| formula | space group | case | measured | functional | result |
|---|---|---|---|---|---|
| GaAl2N3 | P63mc | neutral Al vacancy (site 2 of 2), 48-atom cell, from the pure elements | - | GGA-PBE | defect formation enthalpy ΔH$_{f}$ 8.88 eV |
| rubidium carbide (RbC$_{8}$) | P6/mmm | (10-10) facet, film 12.9 angstroms in thickness | - | DFT-LDA | DOS near E$_{F}$ (about ±0.2 eV) 0.537 states/eV per atom |
| CrB-type NiB | - | (100) facet, film 5.8 angstroms in thickness | bulk NiB (Cmcm): band gap = 0 eV (metallic, no gap) | GGA-PBEsol | calculated energy band gap 0.00 eV |
| H4CdZnO4 | P2/m | sheet, 2 layers | - | r²SCAN+D3(BJ) | electron affinity χ 1.52 eV |
| half-Heusler ScAuSn | F-43m | As substituting for Sn, 1 in 8 | - | GGA-PBEsol | lattice parameter a 6.401 Å; average distance from the dopant site to its 4 nearest neighbors 2.775 Å; volumetric strain based on volume per atom -0.739 % |
| praseodymium oxide (Pr$_{2}$O$_{3}$) | P-3m1 | - | Pr2O3 (P321): volume = 15.40 Å³/atom (diffraction) | SevenNet-l3i5 (machine-learned potential) | cell volume per atom 16.2 Å³/atom |
| titanium tantalum silicide (TiTaSi$_{2}$) | Immm | (100) facet, film 3.5 angstroms in thickness | - | PET-OMat-S (machine-learned potential) | surface formation energy 1.90 J m⁻² |
| hafnium silicide (HfSi$_{2}$) | - | thin (110)-oriented layer, around 11 angstroms thick, outermost hafnium swapped out for titanium | - | GGA-PBE | E$_{vac}$ − E$_{F}$ 3.55 eV |